Q: What does PBEsol give for Ba (Im-3m) (-1.2% uniaxial strain along [111])?
A: The electronic density of states near the Fermi level (within about 0.2 eV) is 1.224 states/eV per atom, the average Fermi velocity is 3.994 10⁵ m/s, the intraband plasma frequency ω_p (isotropic average) is 3.070 eV, the in-plane Drude plasma frequency is 3.073 eV, the free-carrier plasma energy in the c direction is 3.064 eV and the directionally averaged resistivity–mean free path product is 22.33 10⁻¹⁶ Ω m².

Task: estimate the PBE result for CdAu (#194).
Answer: electronic density of states near the Fermi level (within about 0.2 eV) 0.265 states/eV per atom and average Fermi velocity 11.29 10⁵ m/s

Task: estimate the r2SCAN result for L21 InCu2Ti.
Answer: electronic density of states near the Fermi level (within about 0.2 eV) 0.447 states/eV per atom and average Fermi velocity 4.783 10⁵ m/s

Task: estimate the LDA result for Ga2Y (#191).
Answer: electronic density of states near the Fermi level (within about 0.2 eV) 0.406 states/eV per atom and average Fermi velocity 6.430 10⁵ m/s

Q: What does r2SCAN give for B2 CoAl (Pm-3m) (-2% uniaxial strain along [001])?
A: The electronic density of states near the Fermi level (within about 0.2 eV) is 0.358 states/eV per atom, the intraband plasma frequency ω_p (isotropic average) is 3.839 eV, the in-plane Drude plasma frequency is 3.872 eV, the free-carrier plasma energy in the c direction is 3.773 eV, the directionally averaged resistivity–mean free path product is 19.24 10⁻¹⁶ Ω m² and the basal-plane ρλ is 18.26 10⁻¹⁶ Ω m².

Q: What does PBE give for WC-type MoN?
A: The electronic density of states near the Fermi level (within about 0.2 eV) is 0.560 states/eV per atom and the average Fermi velocity is 6.095 10⁵ m/s.

Task: estimate the PBEsol result for AuCu3-type In3Sc.
Answer: electronic density of states near the Fermi level (within about 0.2 eV) 0.479 states/eV per atom, average Fermi velocity 6.409 10⁵ m/s, VRH shear modulus G 26.50 GPa, Hill-averaged Young's modulus 70.09 GPa, elastic tensor component C11 102.0 GPa and elastic tensor component C12 47.70 GPa

Q: What does LDA give for Heusler AlCu2Zr?
A: The electronic density of states near the Fermi level (within about 0.2 eV) is 0.309 states/eV per atom and the average Fermi velocity is 7.184 10⁵ m/s.

Q: What does PBE give for Al3V (#139) (lattice parameters set to NbAl3 values)?
A: The electronic density of states near the Fermi level (within about 0.2 eV) is 0.235 states/eV per atom and the average Fermi velocity is 2.029 10⁵ m/s.

Q: What does r2SCAN give for L12 In3Y?
A: The electronic density of states near the Fermi level (within about 0.2 eV) is 0.421 states/eV per atom, the average Fermi velocity is 7.553 10⁵ m/s, the intraband plasma frequency ω_p (isotropic average) is 6.558 eV and the directionally averaged resistivity–mean free path product is 10.98 10⁻¹⁶ Ω m².

Q: What does r2SCAN give for B1 NbC (P = 10 GPa)?
A: The electronic density of states near the Fermi level (within about 0.2 eV) is 0.341 states/eV per atom, the average Fermi velocity is 8.645 10⁵ m/s, the intraband plasma frequency ω_p (isotropic average) is 7.840 eV and the directionally averaged resistivity–mean free path product is 7.011 10⁻¹⁶ Ω m².

Task: estimate the LDA result for AlB2-type MgB2 (#191) (+1.6% uniaxial deformation along [0001], cell otherwise fixed).
Answer: electronic density of states near the Fermi level (within about 0.2 eV) 0.236 states/eV per atom and average Fermi velocity 8.302 10⁵ m/s

Q: What does PBE give for Cd2BaSb2 (#164) (remark: doubtful)?
A: The electronic density of states near the Fermi level (within about 0.2 eV) is 0.029 states/eV per atom.

Task: estimate the r2SCAN result for RhMoNbTi (#216).
Answer: electronic density of states near the Fermi level (within about 0.2 eV) 0.446 states/eV per atom, average Fermi velocity 3.582 10⁵ m/s, VRH shear modulus G 94.20 GPa, Hill-averaged Young's modulus 246.7 GPa, elastic tensor component C11 397.3 GPa and elastic tensor component C12 125.1 GPa

Q: What does LDA (VWN) give for AlB2-type YB2 (-1.2% equibiaxial strain in (0001))?
A: The electronic density of states near the Fermi level (within about 0.2 eV) is 0.341 states/eV per atom and the average Fermi velocity is 5.967 10⁵ m/s.

Task: estimate the PBEsol result for TiMo (Pm-3m).
Answer: electronic density of states near the Fermi level (within about 0.2 eV) 1.673 states/eV per atom and average Fermi velocity 4.306 10⁵ m/s

Task: estimate the PBE result for Al6Cu (#148).
Answer: electronic density of states near the Fermi level (within about 0.2 eV) 0.371 states/eV per atom

Q: What does PBEsol give for TaWC2 (#25)?
A: The electronic density of states near the Fermi level (within about 0.2 eV) is 0.606 states/eV per atom, the average Fermi velocity is 3.697 10⁵ m/s, the intraband plasma frequency ω_p (isotropic average) is 5.095 eV and the directionally averaged resistivity–mean free path product is 8.285 10⁻¹⁶ Ω m².

Q: What does rSCAN give for MgLa (#221) (lattice parameters set to LaZn values)?
A: The electronic density of states near the Fermi level (within about 0.2 eV) is 0.837 states/eV per atom and the average Fermi velocity is 4.590 10⁵ m/s.

Task: estimate the PBE result for CuMo (#123).
Answer: electronic density of states near the Fermi level (within about 0.2 eV) 0.657 states/eV per atom and average Fermi velocity 5.706 10⁵ m/s

Task: estimate the r2SCAN result for ZrHf2C3 (P-3m1) (on the lattice of ZrTa2C3).
Answer: electronic density of states near the Fermi level (within about 0.2 eV) 0.121 states/eV per atom

Q: What does PW91 give for fluorite-type In2Au?
A: The electronic density of states near the Fermi level (within about 0.2 eV) is 0.341 states/eV per atom and the average Fermi velocity is 11.76 10⁵ m/s.

Q: What does PBEsol give for rock salt LaS (#225) (+3% equibiaxial strain in (001))?
A: The electronic density of states near the Fermi level (within about 0.2 eV) is 0.602 states/eV per atom, the average Fermi velocity is 6.591 10⁵ m/s, the intraband plasma frequency ω_p (isotropic average) is 5.579 eV, the in-plane Drude plasma frequency is 5.453 eV, the free-carrier plasma energy in the c direction is 5.822 eV and the directionally averaged resistivity–mean free path product is 11.58 10⁻¹⁶ Ω m².

Q: What does PBE give for MoTiC (#109)?
A: The electronic density of states near the Fermi level (within about 0.2 eV) is 0.677 states/eV per atom.

Task: estimate the r2SCAN result for bcc Ta (P = 12 GPa).
Answer: electronic density of states near the Fermi level (within about 0.2 eV) 1.193 states/eV per atom and average Fermi velocity 6.545 10⁵ m/s

Q: What does PBEsol give for MgY (#221) (lattice parameters set to YIr values)?
A: The electronic density of states near the Fermi level (within about 0.2 eV) is 0.788 states/eV per atom and the average Fermi velocity is 3.666 10⁵ m/s.

Task: estimate the LDA result for AlTi2C MAX phase (-1% equibiaxial strain in (0001)).
Answer: electronic density of states near the Fermi level (within about 0.2 eV) 0.343 states/eV per atom, energy difference ΔE with respect to the unstrained lattice 3.410 meV atom⁻¹ and average in-plane normal stress (+ tensile, − compressive) -3.934 GPa

Q: What does WC give for AlB2-type TaB2 (#191) (-3% equibiaxial strain in (11-20), other strain components zero)?
A: The electronic density of states near the Fermi level (within about 0.2 eV) is 0.291 states/eV per atom and the average Fermi velocity is 9.484 10⁵ m/s.

Q: What does PBE give for Al3Pt2 (#164) (+3% equibiaxial strain in (0001), other strain components zero)?
A: The electronic density of states near the Fermi level (within about 0.2 eV) is 0.187 states/eV per atom.

Q: What does PBEsol give for V (#229) (-0.5% equibiaxial strain in (001))?
A: The electronic density of states near the Fermi level (within about 0.2 eV) is 1.699 states/eV per atom, the average Fermi velocity is 4.112 10⁵ m/s, the intraband plasma frequency ω_p (isotropic average) is 8.457 eV, the in-plane Drude plasma frequency is 8.476 eV, the free-carrier plasma energy in the c direction is 8.420 eV and the directionally averaged resistivity–mean free path product is 3.358 10⁻¹⁶ Ω m².
When unstrained V (Im-3m) is measured, the plasma energy is 5.29 eV (from infrared Drude fit, optical), the plasma energy is 5.2 eV and the plasma energy is 4.9 eV (295 K, Drude fit).

Task: estimate the LAK result for ZrRuPtSi2 (I-4m2) (on the lattice of ZrRuNiSi2).
Answer: electronic density of states near the Fermi level (within about 0.2 eV) 0.317 states/eV per atom

Q: What does vdW-DF-cx give for NbTi2HfN4 (#187) (lattice parameters set to HfZr2NbN4 values)?
A: The electronic density of states near the Fermi level (within about 0.2 eV) is 0.477 states/eV per atom.